ScAlN2 (R-3m) by PW91 -> calculated electronic band gap 0.8 eV
TaAl4 (C2/m) by LAK -> calculated electronic band gap 0.0 eV
Zr, (0001) film, about 8 Å thick, with Nb for the outermost Zr by revPBE -> calculated electronic band gap 0.0 eV
SiCO₄ (C222₁) by HSE06@PBE -> calculated electronic band gap 8.6 eV
Ga₂Zr₃(100) slab (P4/mbm), 14.5 Å film by r²SCAN -> calculated electronic band gap 0.0 eV
Si₂CGe(100) slab (Pmn2₁), 5.1 Å film by r²SCAN -> calculated electronic band gap 0.0 eV
MgNaAs(001) slab (P4/nmm), 14.2 Å film by HSE06@PBE -> calculated electronic band gap 1.7 eV
trigonal Te(0001) slab, 7.9 Å film by LDA -> calculated electronic band gap 0.0 eV [experiment: bulk Te (P3221): band gap = 0.33 eV]
SnSSe (C2/m), free-standing 2D crystal, 3 layers by r2SCAN+D3(BJ) -> calculated electronic band gap 1.3 eV [experiment: SnSSe (alloy, P-3m1): band gap = 1.59 eV (nanostructure, diffuse reflectance)]
Pt₂SSe₂Te (P3m1), free-standing 2D crystal, 1 layer by PBE+D3(BJ) (remark: doubtful: the gap is so narrow that the bands may be crossed or inverted) -> calculated electronic band gap 0.1 eV
CuZnNi₂(110) slab (Fm-3m), 6.0 Å film by GGA-PBEsol -> calculated electronic band gap 0.0 eV
Ga₃In₂AlAs₆ (P31m) by HSE06+D4 -> calculated electronic band gap 0.9 eV